LDA predicts that monoclinic SiSe$_{2}$F$_{5}$ (space group C2/m) (+1.5% shear strain between [100] and [010]) has a density of states within about 0.2 eV of the Fermi level of 0.128 states/eV per atom.
HSE06 predicts that cubic Ta$_{6}$AlGa (space group Pm-3) has a calculated band gap of 0.00 eV.
r2SCAN gives Ca3Mg3N4 (space group C2) a density of 2.739 g/cm³, a mean distance to the nearest neighbour of 2.159 Å, a lattice constant a of 9.997 Å, a lattice constant b of 5.841 Å, a lattice constant c of 6.212 Å and a β of the conventional cell of 123.6 °.
HSE06 gives orthorhombic CaIn$_{2}$O$_{4}$ (space group Cmcm) (+1% biaxial strain in the (100) plane) a calculated smallest direct gap of 3.276 eV, an energy relative to the unstrained cell of 2.581 meV/atom and a mean in-plane stress, positive in tension of 3.241 GPa. Experiment gives unstrained CaIn2O4 (orthorhombic, Pnma) a band gap of 3.88 eV (powder, diffuse reflectance).